Computed values

crystal & symmetry & system & method & remark & theoretical direct band gap [eV] & experimental value \\
\hline
RbSbZn & P$\bar{6}$m2 & lattice parameters set to KZnSb values & PBEsol & - & 0.736 & - \\
ordered Cs$_{1.5}$K$_{0.5}$S & P$\bar{4}$m2 & - & HSE06 & - & 2.890 & - \\
2H-S$_{2}$W & - & pressure: 3 GPa & HSE06+D3(BJ) & - & 2.309 & S2W (P63/mmc) at ambient pressure: smallest direct gap = 1.97 eV (spectroscopic ellipsometry) \\
ordered MgS$_{0.5}$Se$_{0.5}$ & I$\bar{4}$2d & - & r2SCAN & - & 3.643 & - \\
RbIn2BiI6 & R3 & - & PBEsol & - & 1.409 & - \\
Ba$_{3}$HfO$_{9}$TiZr & P3m1 & under biaxial strain of +2% in the (0001) plane & vdW-DF2 & - & 2.446 & - \\
rock-salt InN & Fm-3m & - & SOGGA & doubtful: the gap is so narrow that the bands may be crossed or inverted & 0.916 & InN (P63mc): band gap = 0.7 eV (approximate) \\
PbSn$_{2}$Te$_{3}$ & P$\bar{3}$m1 & - & B3PW91 & - & 0.835 & - \\
BaCaSn3O8 & Cm & - & PBEsol & - & 2.637 & - \\
O$_{3}$SrZr & R$\bar{3}$c & - & HSE06 & - & 5.414 & - \\
WS3 & P21/c & - & HSE12s & - & 1.429 & - \\
O$_{2}$S & Aea2 & - & evGW0@r2SCAN & - & 7.532 & - \\